With PET-OMAD-S (machine-learned potential), we obtain for tetragonal SrPbBr2Cl2 (space group P-4m2) an atomic volume of 30 A^3/atom.
Calculations on tetragonal BaPdSiGe2 (space group I4mm) (+2% biaxial strain in the (100) plane) with HSE06 hybrid DFT yield an atomic volume of 21 A^3/atom.
With revTPSS, we obtain for tetragonal BaAg2Te2 (space group I4/mmm) an atomic volume of 28 A^3/atom.
With r2SCAN meta-GGA, we obtain for trigonal MgCd2S2Te (space group P3m1) (at 6 GPa) an atomic volume of 25 A^3/atom.
Calculations on rhombohedral MgLa2GeO6 (space group R-3) (at 5 GPa) with HSE06 hybrid DFT yield an atomic volume of 11 A^3/atom.
Calculations on In3Al2Sb5 (space group I-4m2) with PBEsol+D3(BJ) yield an atomic volume of 31 A^3/atom.
With DFT-LDA, we obtain for tetragonal ordered ZnS0.25Se0.75 (space group I-42m) (+1% uniaxial strain along [001]) an atomic volume of 21 A^3/atom.
As measured, Sb2SeTe2 (R-3m) has a volume of 30.32 Å³/atom (302 K, diffraction). Calculations on monoclinic Sb2SeTe2 (space group C2/m) with PET-OMAD-S+D3(BJ) (machine-learned potential) yield an atomic volume of 28 A^3/atom.
In the lab, unstrained Mg2SiO4 (Fd-3m) shows a volume of 9.36 Å³/atom (diffraction). Calculations on γ-dimagnesium silicate (-3% uniaxial strain along [111]) with PET-MAD-S 1.6 (machine-learned potential) yield an atomic volume of 9 A^3/atom.
With PET-OMAD-S (machine-learned potential), we obtain for monoclinic Li2SnPbSe3 (space group Cm) an atomic volume of 24 A^3/atom.
Calculations on tetragonal Sc3VRu4 (space group P4/mmm) with LAK yield an atomic volume of 16 A^3/atom.
With PET-OMAD-S (machine-learned potential), we obtain for orthorhombic ordered In0.5Al0.5 (space group Cmcm) an atomic volume of 21 A^3/atom.